1. BaSi₄O₉ (space group P6̄c2, hexagonal): r2SCAN0 (remark: without LO-TO splitting) ω_max(Γ) 1213 cm-1
2. ThSc2Co9 (space group R-3m): r²SCAN volume 13.9 Å³ per atom
3. double perovskite La₂MgIrO₆: r²SCAN volume 12.4 Å³ per atom
4. V₃Si (trivanadium silicide) (space group P4₂/n, tetragonal): r²SCAN bulk modulus B0 194 GPa; vs experiment: V3Si (Pm-3n): bulk modulus 176 GPa (300 K)
5. Y2CoIn8 (space group P4/mmm): r²SCAN E_f -0.39 eV/atom
6. Al₂Ge₂O₇ (space group C2/c, monoclinic): harmonic phonons in HSE06 (as a correction to r2SCAN's) HSE06-calculated single-axis √⟨u²⟩ of O at T = 298 K 0.086 Å, average O phonon frequency (HSE06) 515 cm-1
7. Sr₂Cu₂ZrSe₅ (space group C2/m, monoclinic): HSE06, with r2SCAN's spin-orbit correction computed photodiode band gap 0.71 eV
8. Fe5GeB2 (space group I4/mcm): r2SCAN, with independent particles k_film(248 nm) 1.94, film refractive index at 248 nm 2.20
9. Sc₄Ag₃Ga (space group P4/mmm, tetragonal), gap: HSE06, wavelength: 248, period: 100, width: 30, height: 150: Meep, on PBEsol polarization extinction ratio (PER) of the wire grid at 248 nm 32.1 dB, WGP transmission T (λ = 248 nm) 44 %
10. In₂TeSe (space group P6̄m2, hexagonal): r2SCAN+rVV10 r2SCAN-BTE κl ∥ a at 300 K 7.70 W m-1 K-1, component of the lattice thermal conductivity tensor along b at 300 K (DFT-r2SCAN, BTE) 7.70 W m-1 K-1, lattice contribution to the c-axis thermal conductivity at 300 K from Boltzmann transport theory at the r2SCAN level 0.68 W m-1 K-1, phonon mean-free-path at a normalised accumulated thermal conductivity of 0.5 at 300 K (Peierls–Boltzmann equation, r²SCAN) 67.1 nm, average lattice thermal conductivity κL at 300 K without isotope scattering (Boltzmann transport equation, r2SCAN) 5.45 W m-1 K-1, four-phonon scattering rate of heat-carrying phonons normalized to their total rate at 300 K (Boltzmann equation, r2SCAN functional) 15.8 %
11. CuCd₂BSe₄ (space group I4̄, tetragonal), temperature: 300: Boltzmann equation in r2SCAN r²SCAN-calculated mean κph at 300 K 2.92 W m-1 K-1, lattice thermal conductivity along the least conductive direction at 300 K (BTE, r2SCAN) 2.47 W m-1 K-1, lattice thermal conductivity anisotropy ratio κ_max/κ_min at 300 K (BTE, r2SCAN) 1.27, ⟨Γ/ω⟩ (phonon BTE, r2SCAN, 300 K) 2.53 %, r2SCAN BTE coherent share of κ_lat at 300 K 3.81 %
12. HfZrTi2Sb2 (space group I4mm), (110) surface: r²SCAN workfunction 3.21 eV
13. Mg₅Se₄S (space group I4̄m2, tetragonal): HSEsol computed Eg (direct) 3.63 eV, computed electronic band gap Eg with SOC included 3.50 eV, density 3.10 g/cm^3, formation energy ΔEcp relative to the most competing phases 41 meV atom⁻¹
14. Cu₃AsSe₂S₂ (space group Pmn2₁, orthorhombic): r²SCAN (remark: without scattering by electrons) r2SCAN-BTE κl ∥ a at 300 K 2.84 W m-1 K-1, component of the lattice thermal conductivity tensor along b at 300 K (DFT-r2SCAN, BTE) 2.31 W m-1 K-1, lattice contribution to the c-axis thermal conductivity at 300 K from Boltzmann transport theory at the r2SCAN level 2.80 W m-1 K-1, average lattice thermal conductivity κL at 300 K without isotope scattering (Boltzmann transport equation, r2SCAN) 2.66 W m-1 K-1, lattice thermal conductivity along the most conductive direction at 300 K (BTE, r2SCAN) 2.84 W m-1 K-1
15. Ag2BeSiTe4 (space group I-4), temperature: 300: HSE BTE-predicted c-direction phonon thermal conductivity κph at 300 K in HSE06 1.69 W m-1 K-1
16. Al₂CS (space group P3̄m1, trigonal): DD-r2SCANH computed bandgap energy 3.97 eV